[DFT-r2SCAN] ordered Hf₀.₅Ti₂.₅Sn₂ (space group P4/m), (001) in-plane biaxial strain of +0.75%: volume = 19.9 Å³ per atom
[r²SCAN+D3(BJ)] C₁₄H₁₀N₂ (space group P2₁/c), 1 GPa: longest distance from C to its first shell of neighbours = 1.434 Å, change in volume = -5.829 %
[DFT-PBEsol] Li₃AsS₃Te (space group R3m): bulk modulus = 9 GPa
[RPA@r²SCAN] Cr₃Cu (space group Cmmm): formation energy = 0.14 eV per atom
[DFT (LDA)] CaScPb₆ (space group P4/mmm) (remark: doubtful): density of states within about 0.2 eV of the Fermi level = 0.633 states/eV per atom
[PBE0] Pb₅GeO₈ (space group P1̄): theoretical smallest direct gap = 4.146 eV, median energy of the optical transitions = 7.291 eV
[DFT-PBEsol] YNi₂TaO₆ (space group R3): net magnetic moment = 0.00 μB per atom
[DFT-PBEsol] Mn₂Fe₃Pt₂Ni (space group Pmm2) (remark: not the ground state): largest spin moment on one atom = 2.974 μB
[WC] Ti₃AuIn₂ (space group P4/mmm), (001) in-plane biaxial strain of +3%: density of states within about 0.2 eV of the Fermi level = 0.958 states/eV per atom
[DFT-r2SCAN] YZnSb (space group P6₃/mmc): density of states within about 0.4 eV of the Fermi level = 0.530 states/eV per atom
[SevenNet-l3i5 (machine-learned potential)] ordered V₃W₀.₅Mo₀.₅ (space group P4/mmm): shear modulus (Hill average) = 27.34 GPa, Young's modulus (Hill average) = 78.68 GPa, elastic constant C11 = 249.6 GPa, elastic constant C12 = 209.1 GPa, elastic constant C13 = 185.3 GPa, elastic constant C33 = 276.0 GPa
[DFT-PBEsol] Mn₂RuGaN (space group P4/mmm): reflectance at 589 nm = 63.91 %, refractive index at 589 nm = 3.378, extinction coefficient at 589 nm = 4.275, refractive index at 193 nm = 1.466, extinction coefficient at 193 nm = 2.819
[PET-OMat-S (machine-learned potential)] NaHg2GaS4 (space group P1): shear modulus (Hill average) = 13.30 GPa, Young's modulus (Hill average) = 36.12 GPa, highest zone-centre vibration of the computed cell = 358.1 cm⁻¹, energy relative to the I-42m order = 22.17 meV/atom, Poisson's ratio (Hill average) = 0.358, longitudinal speed of sound in a polycrystal = 3.450 km/s
[DFT-PBEsol] Ag₈SbP₂ (space group C2/m): theoretical band gap = 0.00 eV
[DFT-PBEsol] Mg₂GeO₄ (space group C2/m), constrained to the Mg₂SnO₄ lattice: extinction coefficient at 589 nm = 0.000
[DFT-HSE06] Hf₂PtNiGe₂ (space group R3m), constrained to the Ti₂PtNiGe₂ lattice: mean electron effective mass = 0.95 electron masses
[DFT-PBEsol] RuPtCoAl₃ (space group P4mm), (001) in-plane biaxial strain of -3%: volume = 12.5 Å³ per atom
[SG4] Li5HF4 (space group R-3m), +1.5% biaxial strain in the (0001) plane: theoretical smallest direct gap = 5.518 eV
[DFT-r2SCAN] Cd₆MgZnS₆Se₂ (space group Fmm2), (010) in-plane biaxial strain of +2.4%: volume = 25.7 Å³ per atom
[EV93] BaCaAl₄O₈ (space group Pm), (100) in-plane biaxial strain of -1.5%: theoretical smallest direct gap = 5.004 eV
[r²SCAN+rVV10] LaCu2Ga2 (space group P4/nmm), on the lattice of LaRh2Ga2: density of states within about 0.2 eV of the Fermi level = 0.590 states/eV per atom
[r²SCAN+D3(BJ)] MgHg₂Zn₂S₅ (space group C222₁) (remark: doubtful: it includes the strain energy of another functional's geometry): formation energy = -0.82 eV per atom
[TM] CrPd₂Rh (space group P4/mmm): theoretical band gap = 0.00 eV
[GFN1-xTB (tight binding)] PbTe (space group P6₃/mmc), wurtzite input cell: volume = 37.8 Å³ per atom [experiment: PbTe (Fm-3m): volume 33.60 Å³/atom (diffraction)]
[DFT-r2SCAN] V₂WC₂ (space group Cmc2₁): density = 9.970 g/cm³, mean distance to the nearest neighbour = 2.037 Å, lattice constant a = 2.978 Å, lattice constant b = 9.599 Å, lattice constant c = 7.218 Å, mean distance from the W site to its 4 nearest neighbours = 2.194 Å
[DFT-r2SCAN] Ga₇As₃Sb₄ (space group R3): volume = 26.1 Å³ per atom
[DFT-HSE06] RhPt5Ni4 (space group P4/mmm): spin polarisation near the Fermi level = -31.25 %, largest spin moment on one atom = 1.380 μB
[DFT-PBEsol] MnNi4Au (space group P-1) (remark: not the ground state): density = 11.44 g/cm³, mean distance to the nearest neighbour = 2.484 Å, lattice constant a = 3.533 Å, lattice constant b = 4.412 Å, lattice constant c = 5.219 Å, mean distance from the Ni site to its 12 nearest neighbours = 2.554 Å
[MS-B86bl] TiTa2SnC4 (space group R3m): density of states within about 0.2 eV of the Fermi level = 0.138 states/eV per atom
[rev-vdW-DF2] Re3S5Se (space group P3m1) (remark: doubtful: it relaxed to a cell whose proportions differ from the given one's by over 8%): density of states within about 0.2 eV of the Fermi level = 0.926 states/eV per atom
[DFT-r2SCAN] MnRhCoSi (space group F4̄3m) (remark: without LO-TO splitting): highest zone-center phonon frequency = 286 cm⁻¹
[PET-MAD-S 1.6 (machine-learned potential)] IrAgS₄ (space group P2/m) (remark: without LO-TO splitting): highest zone-center phonon frequency = 435 cm⁻¹